DFT results

Formula & Space group & System & Theory & Remark & Result & lab value \\
\hline
ordered Sn0.25Si0.75 & No. 63 & - & SG4 & - & density of states N(E) averaged over approximately E_F ± 0.2 eV 0.211 states/eV per atom & - \\
LiSnP & No. 166 & - & DFT (PBEsol) & - & formation energy -0.37 eV atom⁻¹ & - \\
WTiMo2Te8 & No. 25 & - & vdW-DF-cx & - & theoretical band gap E_g 0.00 eV & - \\
NiTeSe & Pmn21 & - & MACE-MPA-0 (machine-learned potential) & - & formation energy -0.24 eV atom⁻¹ & - \\
Ta2W3N5 & No. 187 & - & HSE06 hybrid DFT & - & theoretical band gap E_g 0.00 eV & - \\
Rb2NaZnF6 & No. 225 & - & DFT (PBEsol) & - & B_0 43 GPa & - \\
CsTlK2I4 & P2/m & - & WC & - & conduction-band effective mass 0.57 m_0 & - \\
Ga2AlN2P & No. 156 & under biaxial strain of +1% in the (11-20) plane & DFT-LDA & - & theoretical band gap E_g 0.00 eV & - \\
TaTiCN & No. 160 & - & r2SCAN meta-GGA & - & ρ_0λ within the basal plane 7.007 10⁻¹⁶ Ω m²; bulk resistivity × MFP, c direction 13.76 10⁻¹⁶ Ω m² & - \\
SrRuO4F & C2/m & - & HISS & - & volume 19.3 Å^3/atom & - \\
SrMgPtSi2 & No. 22 & - & TM & - & theoretical band gap E_g 0.00 eV & - \\
Ca2Sn4SeS5 & No. 65 & - & r2SCAN meta-GGA & - & volume 24.7 Å^3/atom & - \\
ZrNiGe half-Heusler & - & - & evGW0@r2SCAN & - & theoretical E_g (direct) 1.880 eV & - \\
MgRuO4 & No. 30 & under biaxial strain of +1.6% in the (001) plane & DFT (PBEsol) & - & density of states N(E) averaged over approximately E_F ± 0.4 eV 0.629 states/eV per atom; E(ε) − E(0) 3.864 meV per atom; average in-plane normal stress (+ tensile, − compressive) 3.624 GPa & - \\
TlPO4 & Cmcm & - & HSE06 hybrid DFT & - & theoretical band gap E_g 2.56 eV & - \\
LaAgZn2 & F-43m & - & HISS & - & theoretical band gap E_g 0.00 eV & - \\
Cd4SSe2Te & No. 115 & at 6 gigapascals & WC & - & volume 26.5 Å^3/atom & - \\
InSbNAs & No. 160 & lattice parameters set to InGaNAs values & TASK & - & density of states N(E) averaged over approximately E_F ± 0.2 eV 0.302 states/eV per atom & - \\
rhombohedral lanthanum ferrite & No. 167 & - & DFT-LDA & - & density of states N(E) averaged over approximately E_F ± 0.2 eV 0.714 states/eV per atom; spin polarisation of the electronic states near the Fermi level -64.37 %; largest single-site spin moment (m_max) 2.768 Bohr magnetons & LaFeO3 (orthorhombic perovskite, Pnma): ordered moment 4.6 μB (for Fe) \\
BaMnWO6 & P312 & +2% uniaxial strain along [11-20], other dimensions held & LAK & - & net magnetic moment μ 0.33 μ_B/atom & - \\
AlSiCN & No. 156 & under biaxial strain of -1.2% in the (0001) plane & r2SCAN meta-GGA & - & ε_⊥ (normal to the (0001) plane) 0.418 % & - \\
TaNb6Zn & No. 200 & - & BLYP & - & volume 18.6 Å^3/atom & - \\
CdHg2BeTe4 & No. 82 & - & MACE-MPA-0 (machine-learned potential) & - & lowest optical-branch frequency at the BZ center (negative for an imaginary mode) 28.50 cm^-1 & - \\
indium(I) selenide (In2Se) & No. 164 & - & MS2 & - & density of states N(E) averaged over approximately E_F ± 0.2 eV 0.308 states/eV per atom; average electron speed at the Fermi level 8.517 10⁵ m/s & - \\
Cs2RbAgF4 & No. 71 & - & r2SCAN meta-GGA & - & mean separation ⟨d⟩ between rubidium and its 6 closest neighbors 3.027 Å & - \\
BaSrSc2Te6 & No. 8 & - & optB88-vdW & doubtful & conduction-band effective mass 0.84 m_0 & - \\
Rb2AuLiSe2 & C2/m & - & PET-OMAD-S (machine-learned potential) & - & B_0 14 GPa & - \\
YScCu2O2Te2 & No. 99 & - & DFT (PBEsol) & doubtful & ε_∞ (isotropic average) 10.81; zero-frequency electronic refractive index (directional average) 3.288 & - \\
Rh2NiCu4 & No. 139 & lattice parameters set to Rh2NiZn4 values & r2SCAN meta-GGA & - & density of states N(E) averaged over approximately E_F ± 0.2 eV 0.932 states/eV per atom; spin polarisation of the electronic states near the Fermi level -42.84 %; largest single-site spin moment (m_max) 0.807 Bohr magnetons & - \\
In3Al3NP5 & P3m1 & at 1.5 GPa & LAK & doubtful: the gap is so narrow that the bands may be crossed or inverted & theoretical E_g (direct) 0.145 eV & - \\
Na2CdSiS2Se2 & Fmm2 & - & HSE06 hybrid DFT & - & lowest optical-branch frequency at the BZ center (negative for an imaginary mode) 50.17 cm^-1 & - \\
AuAg2Zn & No. 123 & - & HISS & without LO-TO splitting & highest phonon wavenumber at q = 0 (without LO–TO splitting) 170 cm^-1 & - \\